InTiGa$_{2}$ (space group P4/mmm); GGA-PBEsol (remark: without LO-TO splitting); highest zone-center phonon 224 cm-1
calcium ferrite-type strontium indate, +0.8% (001) biaxial strain; r2SCAN+D3(BJ); mean electronic relative permittivity 4.204; long-wavelength refractive index (mean over directions) 2.050
HfNi$_{5}$ (space group Cmmm), +3% (100) biaxial strain; PET-OMAD-S (machine-learned potential) (remark: without LO-TO splitting); highest zone-center phonon 253 cm-1
Rb$_{2}$NaInF$_{6}$ (space group I4/m), +1.2% (110) biaxial strain; BLYP+D3(BJ) (remark: doubtful); energy relative to the unstrained cell 1.110 meV/atom; mean in-plane stress, positive in tension 0.972 GPa
LiScCu$_{4}$ (space group F$\bar{4}$3m); GGA-PBEsol; volume 13.6 Å³/atom
SiSnO4 (space group Cmmm); PET-OMat-S (machine-learned potential); volume 10.2 Å³/atom
AgCuSb (space group F$\bar{4}$3m); GGA-PBEsol (remark: without LO-TO splitting); highest zone-center phonon 184 cm-1
Cs$_{2}$Pb$_{2}$Br$_{3}$Cl$_{3}$ (space group Cm); GGA-PBEsol; theoretical band gap 2.92 eV [expt.: CsPbBr1.5Cl1.5 (alloy, Pnma): band gap 2.6 eV (diffuse reflectance)]
Zr$_{3}$Pd$_{4}$P$_{4}$ (space group I$\bar{4}$2m); PET-OMAD-S (machine-learned potential) (remark: without LO-TO splitting); highest zone-center phonon 398 cm-1
Li2CdI4 (space group P-42m); TASK; hole mass (harmonic mean over directions) 1.145 m_e
Ra$_{2}$YMoO$_{6}$ (space group Fm$\bar{3}$m), +1.5% (001) biaxial strain; r2SCAN+rVV10; volume 15.4 Å³/atom
CsSbTe2 (space group R3m); HSE06 hybrid DFT; formation energy -0.56 eV/atom